Simulation summary

With r²SCAN, we obtain for orthorhombic Ca4LaSbTe4 (Cmmm) a volume per atom of 33.3 Å³ per atom.
As measured, Bi2BrO4Sm (P4/mmm) has a volume of 17.56 Å³/atom (diffraction). Calculations on tetragonal Bi2BrO4Sm (P4/mmm) with r2SCAN+rVV10 yield a volume per atom of 17.6 Å³ per atom.
In the lab, Ni2TaGa (Fm-3m) shows a volume of 13.05 Å³/atom (diffraction). With r2SCAN+rVV10, we obtain for Ni2TaGa (Fm-3m) a volume per atom of 12.9 Å³ per atom.
Calculations on orthorhombic Cs2Hg3Te4 (Pbcn) (no spin) with r2SCAN+rVV10 yield a volume per atom of 37.8 Å³ per atom.
With r²SCAN, we obtain for orthorhombic CuPdSn (Pnma) a volume per atom of 16.1 Å³ per atom.
With r²SCAN, we obtain for monoclinic CrLu2O6Rb3 (C2/m) a volume per atom of 15.1 Å³ per atom.
Calculations on rhombohedral Li4Mo3O8 (R3m) with r²SCAN yield a volume per atom of 9.3 Å³ per atom.
Calculations on K4RuO4 (I4/m) with r²SCAN yield a volume per atom of 18.1 Å³ per atom.
Calculations on monoclinic Cl3H3O (Cm) with rev-vdW-DF2 yield a volume per atom of 16.4 Å³ per atom.
With PBE, we obtain for MgTeO3 (P21/c) a volume per atom of 15.1 Å³ per atom.
With HSE06, we obtain for orthorhombic CsO4SrTa (Cmcm) a volume per atom of 15.3 Å³ per atom.
Calculations on orthorhombic As2Pd2Se3 (Pmn21) with r²SCAN yield a volume per atom of 25.5 Å³ per atom.
With r²SCAN, we obtain for monoclinic AgO6OsU (P21) a volume per atom of 13.8 Å³ per atom.
Calculations on tetragonal GaH4Li (I-4) with r²SCAN yield a volume per atom of 14.1 Å³ per atom.
When AlCuS2 (I-42d) is measured, the volume is 18.38 Å³/atom (diffraction). Calculations on cubic AlCuS2 (F-43m) with r²SCAN yield a volume per atom of 18.5 Å³ per atom.
Calculations on hexagonal NaNbTe2 (P63/mmc) with r²SCAN yield a volume per atom of 25.5 Å³ per atom.
With r2SCAN+rVV10, we obtain for trigonal Co2O6RbTe (P312) a volume per atom of 15.0 Å³ per atom.
Calculations on tetragonal AsBaBiMn (I4/mmm) with r²SCAN yield a volume per atom of 29.2 Å³ per atom.
With PBE, we obtain for orthorhombic MgSb2Sr2 (Cmc21) a volume per atom of 34.6 Å³ per atom.
With r²SCAN, we obtain for hexagonal BNi3Si2Ta3 (P-62m) a volume per atom of 12.6 Å³ per atom.
Calculations on tetragonal Co2HRhTa (P4/mmm) with r²SCAN yield a volume per atom of 10.6 Å³ per atom.
With r2SCAN+rVV10, we obtain for triclinic Cl4Mo3N4S7 (P1) a volume per atom of 23.2 Å³ per atom.
Experimentally, CrS (P63/mmc) has a volume of 14.81 Å³/atom (diffraction). With r2SCAN+rVV10, we obtain for CrS (C2/c) a volume per atom of 16.3 Å³ per atom.
Calculations on rhombohedral CdLi2P2Zn (R3m) with HSE06 yield a volume per atom of 17.3 Å³ per atom.
In the lab, MgS (Fm-3m) shows a volume of 17.61 Å³/atom (diffraction). Calculations on zincblende MgS with r²SCAN yield a volume per atom of 22.8 Å³ per atom.
With r²SCAN, we obtain for hexagonal CaNi5 (P63mc) a volume per atom of 13.1 Å³ per atom.
With r2SCAN+U, we obtain for orthorhombic MoO4WZn (Ima2) a volume per atom of 11.9 Å³ per atom.
Calculations on SrMgSnF6 (Cmc21) with r2SCAN+rVV10 yield a volume per atom of 15.8 Å³ per atom.
Calculations on monoclinic Cr10O16Sr3 (P21/m) with r2SCAN+U yield a volume per atom of 12.1 Å³ per atom.
Experimentally, Au2PuSi2 (I4/mmm) has a volume of 18.42 Å³/atom (diffraction). Calculations on tetragonal Au2PuSi2 (I4/mmm) with r²SCAN yield a volume per atom of 18.7 Å³ per atom.
Calculations on Na2Pd2Sn (P-3m1) with r²SCAN yield a volume per atom of 20.8 Å³ per atom.
Calculations on orthorhombic CaI3K (Cmcm) with r2SCAN+rVV10 yield a volume per atom of 39.4 Å³ per atom.